According to r²SCAN+rVV10, monoclinic Be₂SiS₄ (P2₁) has a density of 2.43 g/cm³, an energy above competing phases of 36 meV/atom and a cohesive energy of 4.54 eV/atom. According to DD-r²SCANH with spin-orbit coupling, orthorhombic YF3 (Pnma) has an excess of the least direct gap over the band gap by DD-r2SCANH of 0.00 eV. At the DFT-HSE06 level, Li2O (Fm-3m) shows a calculated band gap of 6.64 eV. When it is measured, the band gap is 8.0 eV. At the DFT-PBEsol level, ScTi6B4N5 (R3m) shows a volume of 9.1 Å³/atom. According to r²SCAN+rVV10, a (112̄0)-oriented trigonal KAl₃SnP₄ surface (P3m1) has an ionization potential of 3.81 eV. According to phonons alone in r²SCAN, at 300 K, NiCu3Zn2 (Pmmm) (spin-orbit: if heavy) has a phonon-limited resistivity at 300 K in r2SCAN, with any correction for spin-orbit coupling of 4.08 μΩ cm and a mean free path of electrons at 300 K in r2SCAN, with any correction for spin-orbit coupling of 21.7 nm. At the DFT-r2SCAN level, hexagonal Zn₅Ga (P6̄m2) shows a density of 7.31 g/cm³, a cohesive energy of 1.65 eV/atom and a states at Fermi level of 0.188 per eV per atom. At the r²SCAN+rVV10 level, a (210)-oriented orthorhombic beryllium silicon nitride surface (remark: may be polar) shows a surface energy of 3.04 J/m2. At the DFT-r2SCAN level, a (100)-oriented monoclinic MnFeSi₂ surface (P2₁) shows a surface energy of 1.78 J/m2. At the r²SCAN+U level, Cu3GeTa3O11 (R-3c) (temperature: 300) shows a lattice thermal conductivity along c at 300 K by the Boltzmann equation in r2SCAN+U of 2.87 W/(m K). According to r²SCAN+U, Ti16O31 (Amm2) has a magnetic moment of 0.00 μB/atom. According to DFT-r2SCAN, rock-salt YP (Fm-3m) has a formation energy of -1.87 eV/atom. In experiments on YP (Fm-3m), the formation enthalpy is -73.7 kcal/mol (NaCl type). At the optB86b-vdW level, hexagonal SrSe₂ (P6₃/mmc) shows a calculated least direct gap of 1.09 eV. At the Boltzmann equation in r²SCAN+U+rVV10 level, MoOF3 (Cm) shows a share of the lattice thermal conductivity that is tunnelling between modes at 300 K by the Boltzmann equation in r2SCAN+U of 7.79 % and a mean width of the phonons, as a share of their frequency, at 300 K by the Boltzmann equation in r2SCAN+U of 2.55 %. At the an independent-particle absorption spectrum (r²SCAN+rVV10, shifted to HSE06's gap) level, monoclinic Hf₂O₃Se (P2₁) (gap: HSE06, wavelength: 589, thickness: 500) shows a calculated height of the onset of absorption above the band gap of 0.16 eV, a refractive index at 589 nm of 2.47 and a birefringence at 589 nm of 0.112. According to DFT-r2SCAN, rutile GeO2 (P42/mnm) (temperature: 300, grain: 20) has a lattice thermal conductivity in its best direction at 300 K by the Boltzmann equation in r2SCAN of 62.24 W/(m K), a mean lattice thermal conductivity with one isotope of each element at 300 K by the Boltzmann equation in r2SCAN of 49.33 W/(m K), a share of the heat-carrying phonons' scattering that is by four-phonon collisions at 300 K by the Boltzmann equation in r2SCAN of 2.5 %, a free path beyond which half of the heat is carried at 300 K by the Boltzmann equation in r2SCAN of 61.9 nm, a lattice thermal conductivity along a at 300 K by the Boltzmann equation in r2SCAN of 39.01 W/(m K) and a lattice thermal conductivity along b at 300 K by the Boltzmann equation in r2SCAN of 39.01 W/(m K). Measurements on GeO2 (P42/mnm) find a thermal conductivity of 52.9 W/(m K) (film, 1100 nm, along c, 300 K, time-domain thermoreflectance). According to phonons alone in r²SCAN, at 300 K, Na2AgAl4Si2 (P4/nmm) (spin-orbit: if heavy) has a phonon-limited resistivity at 300 K in r2SCAN, with any correction for spin-orbit coupling of 25.31 μΩ cm and a mean free path of electrons at 300 K in r2SCAN, with any correction for spin-orbit coupling of 20.5 nm. According to DFT-r2SCAN, the (10-11) surface of Hf2AuC (P63/mmc) has a surface energy of 1.86 J/m2. According to r²SCAN+rVV10, inverse perovskite LiSrH3 (Pm-3m) has a formation energy of -0.63 eV/atom. According to DFT-PBEsol, cubic Ti₃Cu (Pm3̄n) has a formation energy of -0.07 eV/atom. At the DFT-r2SCAN level, a (110)-oriented tetragonal ErScZr₂Ru₄ surface (P4/mmm) shows a work function of 3.98 eV. According to r²SCANh, of the electrons alone, at long wavelengths, Mg2Zn2Si3As6S (P1) has a birefringence of 0.058 and a refractive index of 2.869. According to DFT-r2SCAN, orthorhombic Ni₂GaO₄ (Pmma) has a shear modulus of 79 GPa and a Young's modulus of 211 GPa. According to DFT-r2SCAN, orthorhombic YOsGe (Pnma) has a magnetic moment of 0.00 μB/atom. According to DFT-r2SCAN, a (111)-oriented orthorhombic YCoC₂ surface (Amm2) (non-spin-polarized) has a surface energy of 1.65 J/m2. At the r²SCAN+rVV10 level, monoclinic AcBi₂ (C2/m) shows a volume of 35.6 Å³/atom. According to DFT-r2SCAN, orthorhombic Cr₃N (C222₁) has a volume of 11.5 Å³/atom. According to r²SCAN+rVV10, tetragonal Li₂BaGeSe₄ (I4̄2m) has a formation energy of -1.34 eV/atom. At the DFT-r2SCAN level, Au2CdP8 (P21/c) shows a volume of 19.7 Å³/atom. At the DFT-r2SCAN level, monoclinic U₂Mo₂C₃ (C2/m) shows a magnetic moment of 0.00 μB/atom. At the r²SCAN, harmonic level, BIBO (BiBO) shows a lowest optical phonon at Γ (negative if imaginary) by r2SCAN of 134 cm⁻¹, a highest phonon at Γ without the LO shift by r2SCAN of 1476 cm⁻¹, a lowest phonon among the waves that double the cell (negative if imaginary) by r2SCAN of 30 cm⁻¹, a most imaginary phonon (negative, or 0 if there is none) by r2SCAN of 0 cm⁻¹, a top of the phonon spectrum by r2SCAN of 1526 cm⁻¹ and a mean phonon frequency by r2SCAN of 604 cm⁻¹. As measured, it has a highest zone-centre phonon of 1484 cm⁻¹ (single crystal, 300 K, polarized infrared reflectivity). At the Boltzmann equation in r²SCAN level, orthorhombic Zn₂SiS₂ (Imm2) (temperature: 300, grain: 20) shows a mean lattice thermal conductivity at 300 K by the Boltzmann equation in r2SCAN of 12.70 W/(m K), a lattice thermal conductivity in its worst direction at 300 K by the Boltzmann equation in r2SCAN of 11.32 W/(m K), a ratio of the best direction's lattice thermal conductivity to the worst's at 300 K by the Boltzmann equation in r2SCAN of 1.24, a mean width of the phonons, as a share of their frequency, at 300 K by the Boltzmann equation in r2SCAN of 1.59 %, a share of the lattice thermal conductivity that is tunnelling between modes at 300 K by the Boltzmann equation in r2SCAN of 1.32 % and a mean lattice thermal conductivity in r2SCAN at 300 K in grains of 20 nm of 2.4 W/(m K).